Crystal & Symmetry & System & expt. & Theory & Remark & Calculated band gap [eV] \\
\hline
orthorhombic MoNbO$_{5}$ & No. 38 & P = 2 GPa & - & GGA-PBEsol & - & 0.00 \\
CuCd2GaS4 & I-42m & -0.5% uniaxial strain along [001] & - & HSE06 & - & 1.93 \\
tetragonal Nb$_{2}$TiSi$_{2}$ & No. 127 & -2.25% equibiaxial strain in (001) & - & LDA & - & 0.00 \\
tetragonal MoGd$_{2}$O$_{6}$ & No. 121 & P = 8 GPa & MoGd2O6 (C2/c) at ambient pressure: band gap 3.28 eV (powder, absorption edge from reflection spectrum) & HSE06 & - & 4.64 \\
Sr3GeO & Pnma & at 2 GPa & - & HSE06 & - & 0.77 \\
orthorhombic HfTi$_{3}$C$_{3}$ & No. 63 & - & - & r²SCAN & - & 0.00 \\
CdZn4S2Se3 & Imm2 & -1% biaxial strain in the (100) plane & - & r²SCAN & - & 1.84 \\
Cd3MgS2Se2 & R-3m & - & - & N12 & - & 0.35 \\
monoclinic Al$_{2}$IrSr$_{2}$ & No. 12 & - & - & HSE06 & - & 0.00 \\
hexagonal Ni$_{7}$Ge & No. 187 & +1.2% equibiaxial strain in (0001) & - & HSE06 & - & 0.00 \\
cubic OsCaSrH$_{6}$ & No. 216 & - & - & LDA & - & 2.40 \\
RuCo2CuNiAl5 & Amm2 & - & - & r²SCAN & - & 0.00 \\
triclinic C$_{6}$H$_{12}$O$_{2}$ & No. 2 & - & - & r2SCAN+D3(BJ)+SOC & - & 5.80 \\
Rb3FeH6 & Fm-3m & - & - & LDA (VWN) & - & 0.00 \\
rhombohedral Al$_{5}$In$_{3}$Sb$_{7}$As & No. 160 & - & - & GGA-PBEsol & - & 0.00 \\
TiIrGe & P-62m & - & TiIrGe (Pnma): band gap 0 eV (a metal, no gap) & TM & - & 0.00 \\
cubic TiBaO$_{3}$ & No. 221 & +1.5% shear deformation between [001] and [110] & unstrained TiBaO3 (Pm-3m): band gap 3.41 eV (thermal gap from high-temperature equilibrium conductivity (above 600 C), conductivity minimum vs PO2) & PBEsol0 & - & 3.78 \\
rhombohedral TaS$_{2}$ & No. 166 & P = 1.5 GPa & - & rMGGAC & - & 0.00 \\
MgV2O2F8 & C2/m & - & - & HSE06+D3 & - & 5.49 \\
orthorhombic VWTa$_{2}$S$_{8}$ & No. 44 & - & - & r2SCAN+D3(BJ) & - & 0.00 \\
monoclinic Y$_{2}$C$_{3}$N$_{6}$ & No. 12 & -1.2% equibiaxial strain in (001) & - & DD-r2SCANH & - & 4.21 \\
C3O2 & Cmce & - & - & rev-vdW-DF2 & - & 3.33 \\
InGa7Se5S3 & P3m1 & at 3 GPa & - & GLLB-SC & - & 1.74 \\
monoclinic Ta$_{2}$SrO$_{6}$ & No. 12 & - & Ta2SrO6 (Pnma): band gap 4.4 eV (powder, diffuse-reflection absorption spectroscopy) & PBE0 & - & 6.51 \\
MgZr2Pt9 & P4/mmm & +2% biaxial strain in the (110) plane, other dimensions held & - & HSEsol & - & 0.00 \\
Sn2PtS3Se3 & P3m1 & at 1.5 GPa & - & TASK & - & 0.69 \\
tetragonal Hg$_{3}$SnSe$_{4}$ & No. 121 & uniaxially strained by +2% along [100], zero transverse strain & - & HSE06 & - & 0.76 \\
monoclinic KO$_{3}$I & No. 11 & - & KO3I (P1): optical gap 4.02 eV (single crystal, 298 K, optical absorption edge) & HSE06 & - & 4.15 \\
rhombohedral ZrScP$_{2}$ & No. 166 & [0001] axis strained uniaxially by +2.4% & - & GGA-PBEsol & - & 0.00 \\
trigonal OsMnBaO$_{6}$ & No. 149 & -4.5% equibiaxial strain in (0001) & - & HSE06 & doubtful & 0.00 \\
MnIrO4 & P2/m & +2% biaxial strain in the (100) plane, other dimensions held & - & HSE06 & doubtful & 0.00 \\
orthorhombic Al$_{4}$InSb$_{5}$ & No. 44 & - & - & GW (G0W0 from r2SCAN) & - & 1.68 \\